Calculated properties

| formula | space group | system | method | atomic volume [Å^3/atom] | expt. |
|---|---|---|---|---|---|
| B1 strontium selenide | - | under an applied pressure of 4 GPa | CHGNet 0.3.0+D3(BJ) (machine-learned potential) | 27.8 | SrSe (Fm-3m) at ambient pressure: volume = 30.23 Å³/atom (diffraction) |
| ordered CdTe₀.₇₅Se₀.₂₅ | P4̄3m, No. 215 | ε_biax = +3% in the (111) plane | Stillinger-Weber (force field) | 33.6 | - |
| TaMo₃N₄ | P2/m, No. 10 | - | PET-OMAD-S (machine-learned potential) | 10.0 | - |
| Nb₄InC₃ | P6₃/mmc, No. 194 | +0.8% strain applied along the [0001] axis | SevenNet-l3i5 (machine-learned potential) | 13.6 | - |
| YScSi₂O₇ | C2, No. 5 | - | PET-OMAD-S (machine-learned potential) | 12.1 | - |
| Nb₄AlN₅ | C2/m, No. 12 | ε_biax = -3% in the (100) plane | r2SCAN | 10.1 | - |
| ZnCdGeO3 | P4mm | - | r2SCAN+rVV10 | 14.1 | - |
| PbGe₂C | P3m1, No. 156 | - | r2SCAN+rVV10 | 19.2 | - |
| TaCo₆Ge₆ | P6/mmm, No. 191 | - | SevenNet-0 (machine-learned potential) | 13.1 | - |
| Lu3Cr6NiC2 | Cmcm | - | PBE | 14.1 | - |
| ordered W₀.₅Mo₀.₅O₃ | Fm3̄m, No. 225 | ε_biax = -2.4% in the (001) plane | PBEsol | 13.1 | - |
| Nb2C | P-3m1 | +0.8% biaxial strain in the (0001) plane | MACE-MPA-0 (machine-learned potential) | 14.2 | - |
| Pb₃Sn₂S₂Se₃ | R3m, No. 160 | ε_biax = -1.5% in the (001) plane | PBEsol | 26.1 | - |
| half-Heusler TiNiSi | - | +0.8% strain applied along the [111] axis | PET-MAD-S 1.6 (machine-learned potential) | 14.2 | unstrained TiNiSi (Pnma): volume = 13.19 Å³/atom (diffraction) |
| TaMoSn₂S₈ | Pmm2, No. 25 | - | r2SCAN+rVV10 | 21.2 | - |
| InBi | Pmmn | - | r2SCAN | 29.9 | InBi (P4/nmm): volume = 29.88 Å³/atom (diffraction) |
| L12 TaRh₃ | - | - | PBE | 14.7 | volume = 14.38 Å³/atom (diffraction) |
| Zr₃CN | R3̄, No. 148 | - | PBEsol | 14.6 | - |
| Au₂O₃I | R3̄m, No. 166 | - | SevenNet-l3i5 (machine-learned potential) | 18.5 | - |
| Al₃Ni | Pm3̄m, No. 221 | - | SevenNet-0 (machine-learned potential) | 14.2 | - |
| wurtzite gallium phosphide | P6₃mc, No. 186 | +1% strain applied along the [112̄0] axis | SevenNet-0+D3(BJ) (machine-learned potential) | 20.2 | unstrained GaP (F-43m): volume = 20.24 Å³/atom (diffraction) |
| Al₃B₅N₈ | Amm2, No. 38 | under an applied pressure of 6 GPa | MACE-MPA-0+D3(BJ) (machine-learned potential) | 9.5 | - |
| Pb₂SnZrO₆ | P4/mmm, No. 123 | - | MACE-MPA-0 (machine-learned potential) | 14.4 | - |
| perovskite SrTaNO2 | I4/mcm | +1.5% biaxial strain in the (100) plane | r2SCAN | 13.2 | - |